Computed values

formula	space group	case	theory	remark	result	measured
ordered GeS0.5Te0.5	R3m	+1.5% equibiaxial strain in (0001)	optB88-vdW	-	frequency of the lowest Γ-point optical mode (negative values denote imaginary frequencies) 53.23 1/cm	-
ordered WS1.5Te0.5	-	free-standing 2D crystal	DFT-LDA	doubtful	E_vac − E_CBM 4.40 eV	-
Fe6CN2	P-31m	-	DFT (PBEsol)	doubtful	enthalpy of formation -0.14 eV per atom	-
CO2	P42/mnm	at a pressure of 1 GPa	r2SCAN+D3(BJ)	-	calculated smallest direct gap 7.878 eV	-
indium gallium aluminum telluride (InGaAlTe3)	Cm	+2.4% equibiaxial strain in (001)	rev-vdW-DF2	-	harmonic average of the effective mass of holes over crystal directions 0.611 m_0; strain-induced change in total energy 5.777 meV per atom; average in-plane stress (tensile positive) 1.124 GPa	-
ZnSiO3	R3c	-	SevenNet-0 (machine-learned potential)	-	enthalpy of formation -2.03 eV per atom	ZnSiO3 (phase not stated): formation enthalpy -1260 kJ/mol (298 K)
aluminum selenide (Al3Se2)	R-3m	-	r2SCAN meta-GGA	-	enthalpy of formation -0.28 eV per atom	-
thortveitite-type Sc2Si2O7	-	-	r2SCAN meta-GGA	-	mean atomic volume 11.5 A^3/atom	volume 11.47 Å³/atom (diffraction)
CaPdSn6 intermetallic	P4/mmm	-	HSE12s	-	calculated VBM–CBM gap 0.00 eV	-
Mn2Ag2AsS6	C2/m	C2/m chemical order, 56% hetero-pairs	DFT (PBEsol)	doubtful: the cells may differ in a second way, such as a distortion that only some of them made, so their differences needn't come from the stated change	maximum site-projected spin moment 2.493 Bohr magnetons; configurational energy relative to the ordered C2/m structure containing 67% unlike pairs -11.84 meV per atom	-
scheelite-type LuVO4	I41/a	-	PET-OMat-S (machine-learned potential)	-	mean atomic volume 11.6 A^3/atom	LuVO4 (I41/amd): volume 12.80 Å³/atom (298 K, diffraction)
Pb3CdS2Se2	R3m	-0.75% equibiaxial strain in (11-20)	r2SCAN+rVV10	-	calculated smallest direct gap 0.803 eV	-
LiHfNO	Pmmn	-	HSE06 hybrid DFT	-	calculated smallest direct gap 3.163 eV	-
NaZnCdInS4	P1	P1 chemical order, 80% hetero-pairs	r2SCAN meta-GGA	-	mean atomic volume 24.1 A^3/atom	-
C10H6Cl2N2S2	P-1	-	r2SCAN+D3(BJ)	-	mean atomic volume 12.3 A^3/atom	volume 12.72 Å³/atom (153 K, diffraction)
lutetium zirconium silicide (LuZrSi2)	Amm2	-	MS-B86bl	doubtful: it includes the strain energy of another functional's geometry	enthalpy of formation -0.82 eV per atom	-
C8H7BrO2	P-1	at 8 GPa	rVV10	doubtful	harmonic average of the effective mass of holes over crystal directions 1.840 m_0	-
In2CaGe	Fm-3m	-	r2SCAN meta-GGA	-	mass density 5.594 g/cc; average distance from each atom to its closest neighbor 3.208 Å; lattice parameter a 7.408 Å; average In-site bond length (8 nearest neighbors) 3.208 Å	-
lead zirconium oxide (PbZrO3)	Amm2	-	HSE06 hybrid DFT	-	calculated smallest direct gap 3.986 eV	-
ordered Ba0.5Sr0.5NiZnGe2	C222	at a pressure of 12 GPa	DFT (PBEsol)	-	N(E) within ~0.2 eV of E_F 0.462 states/eV per atom	-
Cu2GeTe3	Imm2	under uniaxial strain of +1% in the [001] direction	r2SCAN meta-GGA	-	distance from Ge to its farthest first-shell neighbor 2.714 Å	-
Fe3Co3Cu4 intermetallic	P3m1	-	EAM (force field)	without LO-TO splitting	ω_max(Γ) 300 1/cm	-
zirconium niobium silicide (ZrNbSi2)	P-6m2	at a pressure of 5 GPa	r2SCAN meta-GGA	-	lattice parameter a 3.905 Å; unit-cell edge length c 5.293 Å; mass density 5.709 g/cc; average distance from each atom to its closest neighbor 2.542 Å; average Si-site bond length (8 nearest neighbors) 2.623 Å	-
ordered RbAlSe1.5S0.5	Pm	-	MACE-MPA-0 (machine-learned potential)	-	enthalpy of formation -1.18 eV per atom	-